Computed values

FeSe₂ (iron selenide) (Pa3̄) / DFT (r2SCAN) (remark: without LO-TO splitting) / highest-frequency Γ mode without LO–TO splitting 309 cm⁻¹
SrNiTeO₆ (P312), electron transport / HSE06 + SOC / (PF/τ)_max (300 K) 13 ×10¹⁰ W/(m K² s) / (PF/τ)_max (600 K) 25 ×10¹⁰ W/(m K² s) / (PF/τ)_max (900 K) 28 ×10¹⁰ W/(m K² s)
LaF3 (P63cm) / DFT (r2SCAN) / computed bandgap energy 7.05 eV [experiment: LaF3 (P-3c1): optical gap 10.1 eV (295 K, synchrotron VUV absorption edge)]
Ag₂Cu₂TiS₄ (silver copper titanium sulfide) (I4̄2m), 300 K / DFT (r2SCAN) / median mean free path (MFP) of heat-conducting phonons 26 nm / median phonon group velocity (heat-carrying modes) 1.8 km s⁻¹ / median relaxation time of heat-carrying phonons 10 ps